| Formula | Symmetry | Theory | Bulk modulus B_0 [GPa] | lab value |
|---|---|---|---|---|
| orthorhombic YInMn2O7 | Imma | DFT-PBEsol | 213 | - |
| cubic MgMo5S8 | F-43m | MACE-MPA-0 (machine-learned potential) | 132 | - |
| tetragonal ordered Ir3In0.5Al0.5 | P4/mmm | MACE-MPA-0 (machine-learned potential) | 265 | - |
| rhombohedral Mn3NiS6 | R-3 | PET-OMat-S (machine-learned potential) | 55 | - |
| tetragonal IrPt4Ni3 | I4/mmm | MACE-MPA-0 (machine-learned potential) | 243 | - |
| orthorhombic AgSbTe2 | Amm2 | DFT-PBEsol | 61 | AgSbTe2 (rocksalt (B1), disordered Ag/Sb, Fm-3m): bulk modulus = 45 GPa (powder, 300 K, high-pressure X-ray diffraction) |
| monoclinic PdNi2AuIn6 | Pm | SevenNet-0 (machine-learned potential) | 81 | - |
| B2 NiHf | - | DFT-HSE06 | 160 | - |
| triclinic C26H8I2F14N2O4 | P-1 | SevenNet-l3i5+D3(BJ) (machine-learned potential) | 11 | - |
| BaAg2ZnSi | Imm2 | DFT-PBEsol | 63 | - |
| tetragonal V3Fe2 | P4/mmm | PET-OMat-S (machine-learned potential) | 194 | - |
| Co2Ni2SnGe | Pmc21 | PET-OMat-S (machine-learned potential) | 160 | - |